Calculations on chalcopyrite CdSnAs2 in I-42d (-0.5% biaxial strain in the (100) plane) with HISS yield a calculated bandgap of 0.65 eV. Experiment gives unstrained CdSnAs2 (I-42d) a band gap of 0.26 eV.